[PBEsol] MgZn3Hg2O6 (space group #6): V/N = 11.9 Å^3/atom
[HISS] hexagonal PdTe: V/N = 21.2 Å^3/atom [expt.: volume 21.17 Å³/atom (diffraction)]